* Fe₁₂Gd₂P₇ (space group P6̄): PBE+U unit cell dimension a 8.984 Å, c-axis length 3.657 Å
* CdNb (space group Pmma): DFT-PBEsol formation energy from the elements 0.20 eV/atom
* GaYN₂ (space group I4₁/amd): DFT-PBEsol mass per unit volume 6.322 g cm⁻³, nearest-neighbor distance averaged over all atoms 2.042 Å, unit cell dimension a 4.805 Å, c-axis length 8.494 Å, average of the 2 shortest interatomic distances from the Ga site 1.961 Å
* Mo₂WTa₂ (space group I4mm), ε_biax = +1.5% in the (001) plane: DFT-PBEsol DOS near EF (about ±0.2 eV) 0.519 states/eV per atom, strain energy 9.994 meV per atom, half-trace of the in-plane stress tensor (compression negative) 6.968 GPa
* ordered K₀.₄Na₀.₆I (space group I4/mmm): DFT-PBE electron effective mass m* 0.30 m_0
* Nb₂LiRbO₆ (space group R3): DFT-PBE average volume per atom 16.6 Å³/atom
* MnW (space group Cmmm): DFT (LDA) average volume per atom 13.1 Å³/atom
* PdGe (space group P6₃/mmc): MS2 (remark: doubtful: it includes the strain energy of another functional's geometry) formation energy from the elements -0.11 eV/atom
* ordered Sn₀.₁₂₅Si₀.₈₇₅C (space group Pm), ε_biax = -1.5% in the (001) plane: HSE06@PBE calculated smallest valence-to-conduction band gap at the same k-point 2.361 eV
* cubic perovskite SnSrO₃: MACE-MPA-0 (machine-learned potential) average volume per atom 13.9 Å³/atom [measured: SnSrO3 (Pnma): volume 13.13 Å³/atom (diffraction)]
* ordered AlP₀.₂As₀.₈ (space group R3m): DFT-PBE (remark: doubtful: it includes the strain energy of another functional's geometry) formation energy from the elements -0.50 eV/atom
* Cd₂MgS₃ (space group P6₃mc), ε_biax = +2% in the (101̄0) plane: DFT-PBE average volume per atom 25.5 Å³/atom
* C49 HfSi₂: DFT-PBEsol bulk modulus K 139 GPa
* Cd₃AgRu₃Co (space group P4mm): WC magnetic moment 0.32 μB per atom
* CoRhAsBi (space group P3m1): PET-OMat-S (machine-learned potential) formation energy from the elements -0.07 eV/atom
* ordered Ga₁.₅Al₀.₅O₃ (space group R3), ε_biax = +1.6% in the (0001) plane: r2SCAN+D4 electron effective mass m* 0.29 m_0